Calculations on CuCaSb in P6₃/mmc, No. 194 with HSE06 (remark: doubtful) yield a theoretical E_g of 0.3 eV. Calculations on AgY in Cmcm, No. 63 with BEEF-vdW yield a DOS near E_F (about ±0.2 eV) of 1.013 states/eV per atom, a mean Fermi speed of 2.678 10⁵ m/s, an arithmetic mean of the Voigt and Reuss shear moduli of 15.20 GPa, an isotropic Young's modulus in the Voigt–Reuss–Hill (VRH) scheme of 42.07 GPa, a Voigt-Reuss-Hill Poisson ratio ν_VRH of 0.384 and a longitudinal wave speed c_L in a polycrystal of 3.526 km/s. With HSE06, we obtain for AgLiZrHf in P4mm, No. 99 (remark: doubtful) a mean Fermi speed of 4.987 10⁵ m/s. With PBEsol, we obtain for Be₄SO₃ in Amm2, No. 38 (-1% biaxial strain in the (001) plane) an energy relative to the unstrained structure of 1.829 meV per atom and a direction-averaged in-plane stress σ_ip (positive for tension) of -3.363 GPa. With HSE06, we obtain for Ti3TaIn2 in P4/mmm (at 10 GPa) a theoretical E_g of 0.0 eV. Calculations on RuMo in Pm3̄m, No. 221 (on the lattice of VRu) with PBEsol yield a theoretical E_g of 0.0 eV. Experimentally, unstrained Mo0.5Ru0.5 (alloy) has a band gap of 0 eV (a metal, no gap). Calculations on K2Ba2BiSb in P-4m2 with HSE06 yield a lowest Γ-point phonon frequency excluding acoustic modes (imaginary reported as negative) of 29.48 cm^-1. Calculations on ordered Cs₀.₅Na₀.₅I in P4/nmm, No. 129 with PBEsol (remark: without LO-TO splitting) yield a highest Γ-point phonon frequency of 184 cm^-1. With vdW-DF3-opt1, we obtain for NiPdB₂ in Pmn2₁, No. 31 a DOS near E_F (about ±0.2 eV) of 0.394 states/eV per atom. With PET-MAD-S 1.6 (machine-learned potential), we obtain for SnPd₂Li in Fm3̄m, No. 225 (remark: without LO-TO splitting) a highest Γ-point phonon frequency of 348 cm^-1. Calculations on ScCdPt2In2 in P-4m2 with PET-OMAD-S (machine-learned potential) yield an elastic tensor component C44 of 13.10 GPa, a Voigt-Reuss-Hill Poisson ratio ν_VRH of 0.414, a longitudinal wave speed c_L in a polycrystal of 3.473 km/s, a transverse acoustic velocity v_T in polycrystalline form of 1.332 km/s and a Θ_D (elastic) of 161.8 K. Calculations on CoCd3O4 in Pmmm with r²SCAN yield a V/N of 12 A^3/atom. With PET-OMat-S (machine-learned potential), we obtain for TiYN₂ in R3̄m, No. 166 a K_0 of 197 GPa. With HSE06, we obtain for ZrSc₂CdO in P4/mmm, No. 123 (on the lattice of MgSc2ZrO) a lowest Γ-point phonon frequency excluding acoustic modes (imaginary reported as negative) of 126.3 cm^-1. Calculations on GaAuHf in F4̄3m, No. 216 with LDA yield a m_e* of 0.37 m_0. With TM, we obtain for CoTlCl₃ in P6₃/mmc, No. 194 (-2.4% biaxial strain in the (10-10) plane) a theoretical E_g of 0.0 eV. Calculations on CdBe₄Te₅ in I4̄m2, No. 119 with HISS (remark: without LO-TO splitting) yield a highest Γ-point phonon frequency of 531 cm^-1. With HSE06, we obtain for AlBN₂ in R3m, No. 160 (at 15 GPa) a theoretical E_g of 4.2 eV. With LDA, we obtain for InBSb2 in C222 (remark: doubtful: it includes the strain energy of another functional's geometry) an enthalpy of formation of 0.6 eV/atom. Calculations on SnPt₄Ti₄Si₃ in I4̄2m, No. 121 with OFR2 (remark: doubtful: it includes the strain energy of another functional's geometry) yield an enthalpy of formation of -1.0 eV/atom. With PBEsol, we obtain for ordered Ga₀.₅Al₀.₅N in P4/mmm, No. 123 (-3% uniaxial strain along [100]) a lowest Γ-point phonon frequency excluding acoustic modes (imaginary reported as negative) of 230.6 cm^-1, an average high-frequency dielectric constant of 6.373, a directionally averaged lattice thermal conductivity κ_L at 300 K of 27.50 W/m-K, a phonon thermal conductivity perpendicular to the c-axis at 300 K of 30.20 W/m-K, a c-axis κ_lat at 300 K of 22.10 W/m-K and a κ_l,avg (300 K, no isotope scattering) of 27.71 W/m-K. In experiments on Ga0.5Al0.5N (alloy, P63mc), the electronic permittivity is 4.4 (film, in the basal plane, infrared ellipsometry). With PBEsol, we obtain for ZnHgSSe in P3m1, No. 156 (remark: without LO-TO splitting) a highest Γ-point phonon frequency of 273 cm^-1. With r²SCAN, we obtain for InNbHf in I4mm, No. 107 a cell parameter a of 3.565 Å, a lattice constant c of 9.642 Å, a crystal density of 10.47 g/cm^3 and an average distance from each atom to its closest neighbor of 2.959 Å. With r²SCAN, we obtain for SnIrSe in P2₁/c, No. 14 a cell parameter a of 6.438 Å, a unit cell dimension b of 6.377 Å, a lattice constant c of 6.472 Å, a crystal density of 10.59 g/cm^3, an average distance from each atom to its closest neighbor of 2.524 Å and a β (conventional cell) of 113.1 degrees. With PBEsol, we obtain for BaHgZn2Ga in Imm2 (at 2 GPa) a DOS near E_F (about ±0.2 eV) of 0.573 states/eV per atom. Calculations on ZnPb₅MgTe₇ in R3m, No. 160 with HSE06 yield a theoretical E_g of 1.0 eV. With WC, we obtain for LiPF₆ in Fm3̄m, No. 225 a theoretical minimum direct band gap of 7.982 eV. Calculations on Mo6Mn4CoPd in I4/mmm with PET-OMat-S (machine-learned potential) yield a K_0 of 236 GPa. With PBEsol, we obtain for Mg₄KSb₃ in R3̄m, No. 166 (+2% biaxial strain in the (0001) plane) an energy relative to the unstrained structure of 5.896 meV per atom and a direction-averaged in-plane stress σ_ip (positive for tension) of 1.525 GPa. Calculations on Ag₂LiSbS₄ in I4̄, No. 82 (+1% uniaxial strain along [110]) with PET-OMat-S (machine-learned potential) yield a lowest Γ-point phonon frequency excluding acoustic modes (imaginary reported as negative) of 31.19 cm^-1. With r²SCAN, we obtain for GaCo₂Ti in Fm3̄m, No. 225 (+4.5% biaxial strain in the (001) plane) a crystal density of 7.692 g/cm^3, an average distance from each atom to its closest neighbor of 2.550 Å, a minimum first-shell distance around Co of 2.550 Å, a d_max from Co to its first coordination shell of 2.550 Å and a strain perpendicular to the (001) plane of -4.181 %. With rSCAN, we obtain for RuPt in Pm-3m a V/N of 15 A^3/atom.